HSE06 gives SrInN [P4/nmm] a volume of 20.8 Å³ per atom. r2SCAN predicts that La2InGa3Al4 [Amm2] has a volume of 21.3 Å³ per atom. PET-OMat-S (machine-learned potential) gives In2Ga4N3Sb3 [P3m1] a volume of 21.6 Å³ per atom. MEAM (force field) gives VPd3 [Pm-3m] (+1.6% biaxial strain in the (111) plane) (remark: not the ground state) a volume of 14.7 Å³ per atom. Measurements on unstrained VPd3 (I4/mmm) find a volume of 14.34 Å³/atom (diffraction). PBEsol gives Mn6ZnGaSn4 [P6/mmm] a volume of 17.3 Å³ per atom. PBEsol predicts that La4Au2Zn5Ag [Fmm2] has a volume of 22.2 Å³ per atom. PBEsol predicts that Al2NP [P-4m2] (ε_[100] = -1.6%, uniaxial) has a volume of 14.7 Å³ per atom. PBEsol gives Ti2TaWN2 [P4mm] a volume of 12.0 Å³ per atom. r2SCAN gives SbNO [Cc] a volume of 20.2 Å³ per atom. r2SCAN gives NbWGe2Si2 [Cmmm] a volume of 14.8 Å³ per atom. SevenNet-l3i5 (machine-learned potential) gives wurtzite cadmium oxide [P6_3mc] a volume of 17.1 Å³ per atom. Experiment gives CdO (Fm-3m) a volume of 12.94 Å³/atom (diffraction). r2SCAN gives Tl2AsBi [I-42d] a volume of 35.6 Å³ per atom. r²SCAN+D3(BJ)-ATM gives InSbS3 [Cmc2_1] (ε_[010] = -1.2%, uniaxial) a volume of 23.7 Å³ per atom. PBEsol predicts that wurtzite GaN [P63mc] (+2% biaxial strain in the (10-10) plane) has a volume of 11.7 Å³ per atom. Experimentally, unstrained GaN (P63mc) has a volume of 11.52 Å³/atom (diffraction). PBEsol gives Cu2SiSe2Te [Imm2] a volume of 21.9 Å³ per atom. OFR2 predicts that BaRuAs [P4/nmm] (biaxially strained by +2% in the (001) plane) has a volume of 28.9 Å³ per atom. PBEsol predicts that Mn2CoIn [F-43m] (biaxially strained by -1% in the (111) plane) (remark: not the ground state) has a volume of 13.7 Å³ per atom. rVV10+U gives half-Heusler ErPtSb a volume of 24.3 Å³ per atom. LDA gives ZrSi5C6 [R3] a volume of 10.9 Å³ per atom. r²SCAN+SOC gives LiAgCdSiSe3Te [P1] a volume of 26.2 Å³ per atom. vdW-DF-cx predicts that Cs2LiAlCl6 [Fm-3m] (biaxially strained by +1.5% in the (111) plane) has a volume of 25.1 Å³ per atom. PBEsol predicts that B1 scandium nitride has a volume of 11.1 Å³ per atom. In experiments on it, the volume is 11.46 Å³/atom (diffraction). HSE06 predicts that AuF3 [P6322] has a volume of 14.8 Å³ per atom. PBEsol gives TaRu3 [P6_3/mmc] a volume of 14.3 Å³ per atom. PBEsol gives Cu4AlGaS6 [Cm] a volume of 17.8 Å³ per atom. r2SCAN gives B3As2Sb [Imm2] (biaxially strained by -1.2% in the (010) plane) a volume of 14.8 Å³ per atom. PET-OMat-S (machine-learned potential) gives Li3CeBi2 [P-3m1] (+1.5% biaxial strain in the (10-10) plane) a volume of 24.7 Å³ per atom. Experimentally, unstrained Li3CeBi2 (P-3m1) has a volume of 23.63 Å³/atom (200 K, diffraction). r2SCAN gives Mg3IrAu2 [P4/mmm] a volume of 16.5 Å³ per atom. LDA gives Sc2InN3 [Immm] a volume of 11.4 Å³ per atom. PBEsol predicts that CaMgAuAl [Cmc2_1] has a volume of 21.4 Å³ per atom. HSE06 gives Al3InPAsSb2 [Amm2] a volume of 26.6 Å³ per atom. r²SCAN+D3(BJ) gives GeSiC2 [P-6m2] (ε_[11-20] = -1%, uniaxial) a volume of 14.9 Å³ per atom.